Simulation summary

Crystal & Symmetry & experimental value & Functional & Remark & Result \\
\hline
Cu & - & shear modulus = 44.1 GPa (polycrystal, 298 K, annealed), Young's modulus = 117 GPa (bulk material), C11 = 168.4 GPa (single crystal, 300 K), C12 = 122.5 GPa (fcc, single crystal, 298 K), C44 = 75.4 GPa (fcc), Poisson's ratio = 0.35 (298 K) & MEAM (force field) & - & isotropic shear modulus μ (Hill approximation) 51.52 GPa; Young's modulus (Voigt–Reuss–Hill average) 137.9 GPa; second-order elastic constant C$_{11}$ 176.4 GPa; second-order elastic constant C$_{12}$ 125.3 GPa; second-order elastic constant C$_{44}$ 82.09 GPa; Hill-averaged Poisson ratio 0.339 \\
triclinic Mg$_{4}$Si$_{3}$GeN$_{8}$ & No. 1 & - & SevenNet-l3i5+D3(BJ) (machine-learned potential) & - & isotropic shear modulus μ (Hill approximation) 96.90 GPa; Young's modulus (Voigt–Reuss–Hill average) 244.7 GPa; max. Γ phonon freq. (computed cell) 917.6 cm-1; MgGeN$_{2}$–MgSiN$_{2}$ mixing energy (Pna21 endmembers as reference) 6.968 meV/atom; Hill-averaged Poisson ratio 0.263; longitudinal sound velocity v$_{l}$ (polycrystalline) 9.286 km/s \\
AlSb & - & shear modulus = 31.9 GPa, Young's modulus = 79.4 GPa (zincblende, isotropic polycrystal average), C11 = 89.4 GPa (ZnS type, single crystal, adiabatic), C12 = 43.41 GPa (zinc blende, 300 K), C44 = 41.6 GPa (300 K), Poisson's ratio = 0.268 (isotropic average of measured elastic constants) & PBE+D3 & - & isotropic shear modulus μ (Hill approximation) 30.88 GPa; Young's modulus (Voigt–Reuss–Hill average) 77.86 GPa; second-order elastic constant C$_{11}$ 82.22 GPa; second-order elastic constant C$_{12}$ 40.19 GPa; second-order elastic constant C$_{44}$ 39.97 GPa; Hill-averaged Poisson ratio 0.261 \\
cubic Mg$_{4}$SnSiO$_{8}$ & No. 216 & - & SevenNet-0 (machine-learned potential) & - & isotropic shear modulus μ (Hill approximation) 71.35 GPa; Young's modulus (Voigt–Reuss–Hill average) 183.7 GPa; second-order elastic constant C$_{11}$ 215.6 GPa; second-order elastic constant C$_{12}$ 107.6 GPa; second-order elastic constant C$_{44}$ 85.99 GPa \\
Sn3GeS6Se2 & C2/m & - & PET-OMAD-S (machine-learned potential) & - & isotropic shear modulus μ (Hill approximation) 26.74 GPa; Young's modulus (Voigt–Reuss–Hill average) 65.79 GPa; max. Γ phonon freq. (computed cell) 317.1 cm-1; Sn$_{2}$S$_{3}$Se–Ge$_{2}$S$_{3}$Se mixing energy (R-3m endmembers as reference) 10.24 meV/atom; Hill-averaged Poisson ratio 0.230; longitudinal sound velocity v$_{l}$ (polycrystalline) 4.008 km/s \\
monoclinic SnCSi$_{6}$ & No. 6 & - & MACE-MPA-0 (machine-learned potential) & - & isotropic shear modulus μ (Hill approximation) 40.70 GPa; Young's modulus (Voigt–Reuss–Hill average) 103.4 GPa; max. Γ phonon freq. (computed cell) 584.7 cm-1; Hill-averaged Poisson ratio 0.271; Vickers hardness (empirical model) 6.146 GPa; longitudinal sound velocity v$_{l}$ (polycrystalline) 6.360 km/s \\
tetragonal MgZnO$_{2}$ & No. 123 & - & PET-OMat-S (machine-learned potential) & - & isotropic shear modulus μ (Hill approximation) 86.46 GPa; Young's modulus (Voigt–Reuss–Hill average) 218.2 GPa; MgO–ZnO mixing energy (Fm-3m endmembers as reference) -7.044 meV/atom; Hill-averaged Poisson ratio 0.262; longitudinal sound velocity v$_{l}$ (polycrystalline) 7.264 km/s; transverse acoustic velocity v$_{T}$ in polycrystalline form 4.125 km/s \\
TaNbAsP & Pc & - & PBE & doubtful & isotropic shear modulus μ (Hill approximation) 99.86 GPa; Young's modulus (Voigt–Reuss–Hill average) 253.3 GPa; Hill-averaged Poisson ratio 0.268 \\
monoclinic YScN$_{2}$ & No. 12 & - & PBE & - & isotropic shear modulus μ (Hill approximation) 130.1 GPa; Young's modulus (Voigt–Reuss–Hill average) 311.6 GPa \\
WC-type NbN & - & NbN (hexagonal epsilon-NbN, P63/mmc): shear modulus = 200.5 GPa (ceramic, 300 K, ultrasonic interferometry); NbN (ε, hexagonal, P63/mmc): Young's modulus = 480 GPa & MACE-MPA-0 (machine-learned potential) & - & isotropic shear modulus μ (Hill approximation) 177.5 GPa; Young's modulus (Voigt–Reuss–Hill average) 465.1 GPa; second-order elastic constant C$_{11}$ 658.7 GPa; second-order elastic constant C$_{12}$ 277.7 GPa; second-order elastic constant C$_{13}$ 252.7 GPa; second-order elastic constant C$_{33}$ 798.3 GPa \\
Th4AsP3Te4 & I-42m & - & SevenNet-l3i5 (machine-learned potential) & - & isotropic shear modulus μ (Hill approximation) 21.45 GPa; Young's modulus (Voigt–Reuss–Hill average) 58.59 GPa; max. Γ phonon freq. (computed cell) 275.4 cm-1; Hill-averaged Poisson ratio 0.365; longitudinal sound velocity v$_{l}$ (polycrystalline) 3.487 km/s; transverse acoustic velocity v$_{T}$ in polycrystalline form 1.605 km/s \\
cubic AlIn$_{3}$N$_{4}$ & No. 215 & - & PET-OMat-S (machine-learned potential) & - & isotropic shear modulus μ (Hill approximation) 69.78 GPa; Young's modulus (Voigt–Reuss–Hill average) 178.5 GPa; second-order elastic constant C$_{11}$ 191.5 GPa; second-order elastic constant C$_{12}$ 106.3 GPa; second-order elastic constant C$_{44}$ 97.15 GPa; Hill-averaged Poisson ratio 0.279 \\
In2PAs & P3m1 & - & GFN1-xTB (tight binding) & - & isotropic shear modulus μ (Hill approximation) 19.52 GPa; Young's modulus (Voigt–Reuss–Hill average) 52.88 GPa; second-order elastic constant C$_{11}$ 88.09 GPa; second-order elastic constant C$_{12}$ 48.81 GPa; second-order elastic constant C$_{13}$ 40.57 GPa; second-order elastic constant C$_{33}$ 109.5 GPa \\
TiRuGe2O8 & Imm2 & - & SevenNet-0 (machine-learned potential) & - & isotropic shear modulus μ (Hill approximation) 89.33 GPa; Young's modulus (Voigt–Reuss–Hill average) 233.2 GPa; max. Γ phonon freq. (computed cell) 735.7 cm-1; TiRu$_{3}$O$_{8}$–TiGe$_{3}$O$_{8}$ mixing energy (Immm endmembers as reference) 32.95 meV/atom; Hill-averaged Poisson ratio 0.305; longitudinal sound velocity v$_{l}$ (polycrystalline) 7.510 km/s \\
orthorhombic MgZnHF$_{3}$ & No. 63 & - & PET-MAD-S 1.6 (machine-learned potential) & - & isotropic shear modulus μ (Hill approximation) 43.63 GPa; Young's modulus (Voigt–Reuss–Hill average) 112.5 GPa; Hill-averaged Poisson ratio 0.289; longitudinal sound velocity v$_{l}$ (polycrystalline) 6.216 km/s; transverse acoustic velocity v$_{T}$ in polycrystalline form 3.383 km/s; Debye temperature from elastic constants 509.6 K \\
rhombohedral Zn$_{5}$SeTe$_{4}$ & No. 160 & - & Stillinger-Weber (force field) & - & isotropic shear modulus μ (Hill approximation) 24.31 GPa; Young's modulus (Voigt–Reuss–Hill average) 64.38 GPa; second-order elastic constant C$_{11}$ 96.21 GPa; second-order elastic constant C$_{12}$ 46.35 GPa; second-order elastic constant C$_{13}$ 41.57 GPa; second-order elastic constant C$_{33}$ 97.55 GPa \\
InGa3S6 & R3 & - & PET-OMat-S (machine-learned potential) & - & isotropic shear modulus μ (Hill approximation) 21.80 GPa; Young's modulus (Voigt–Reuss–Hill average) 59.68 GPa; max. Γ phonon freq. (computed cell) 341.4 cm-1; In$_{2}$S$_{3}$–Ga$_{2}$S$_{3}$ mixing energy (R-3c endmembers as reference) 10.51 meV/atom; Hill-averaged Poisson ratio 0.369; longitudinal sound velocity v$_{l}$ (polycrystalline) 4.922 km/s \\
monoclinic YTaO$_{4}$ & No. 14 & YTaO4 (P2/c): Young's modulus = 182 GPa (film, nanoindentation) & SevenNet-0+D3(BJ) (machine-learned potential) & - & isotropic shear modulus μ (Hill approximation) 78.30 GPa; Young's modulus (Voigt–Reuss–Hill average) 204.6 GPa; max. Γ phonon freq. (computed cell) 808.4 cm-1 \\
monoclinic In$_{2}$GaAl$_{2}$N$_{5}$ & No. 8 & - & PET-OMat-S+D3(BJ) (machine-learned potential) & - & isotropic shear modulus μ (Hill approximation) 88.00 GPa; Young's modulus (Voigt–Reuss–Hill average) 223.1 GPa; max. Γ phonon freq. (computed cell) 716.5 cm-1; Ga$_{3}$Al$_{2}$N$_{5}$–In$_{3}$Al$_{2}$N$_{5}$ mixing energy (Cm endmembers as reference) 9.861 meV/atom; Hill-averaged Poisson ratio 0.268; Vickers hardness (empirical model) 13.29 GPa \\
orthorhombic Ti$_{3}$MoN$_{2}$ & No. 44 & - & PET-MAD-S 1.6 (machine-learned potential) & - & isotropic shear modulus μ (Hill approximation) 104.2 GPa; Young's modulus (Voigt–Reuss–Hill average) 267.4 GPa \\
tetragonal AgAu & No. 123 & - & PET-OMAD-S (machine-learned potential) & - & isotropic shear modulus μ (Hill approximation) 38.04 GPa; Young's modulus (Voigt–Reuss–Hill average) 104.3 GPa; ΔE$_{mix}$ vs. Fm-3m Au and Fm-3m Ag -58.10 meV/atom \\
hexagonal FeCo$_{7}$ & No. 187 & - & SevenNet-l3i5 (machine-learned potential) & - & isotropic shear modulus μ (Hill approximation) 72.09 GPa; Young's modulus (Voigt–Reuss–Hill average) 178.0 GPa; max. Γ phonon freq. (computed cell) 277.6 cm-1; ΔE$_{mix}$ vs. P63/mmc Co and P63/mmc Fe -19.82 meV/atom; Hill-averaged Poisson ratio 0.234; longitudinal sound velocity v$_{l}$ (polycrystalline) 4.809 km/s \\
monoclinic Ga$_{2}$ScAl$_{3}$B$_{2}$N$_{8}$ & No. 8 & - & MACE-MPA-0 (machine-learned potential) & - & isotropic shear modulus μ (Hill approximation) 104.3 GPa; Young's modulus (Voigt–Reuss–Hill average) 265.2 GPa; max. Γ phonon freq. (computed cell) 798.4 cm-1; Hill-averaged Poisson ratio 0.272; longitudinal sound velocity v$_{l}$ (polycrystalline) 8.936 km/s; transverse acoustic velocity v$_{T}$ in polycrystalline form 5.004 km/s \\
antiferrodistortive SrTiO$_{3}$ & - & SrTiO3 (Pm-3m): Young's modulus = 285 GPa; SrTiO3 (perovskite, Pm-3m): shear modulus = 117 GPa (isotropic aggregate) & PBE & - & isotropic shear modulus μ (Hill approximation) 87.73 GPa; Young's modulus (Voigt–Reuss–Hill average) 224.1 GPa; second-order elastic constant C$_{11}$ 299.3 GPa; second-order elastic constant C$_{12}$ 81.57 GPa; second-order elastic constant C$_{13}$ 109.8 GPa; second-order elastic constant C$_{33}$ 309.8 GPa \\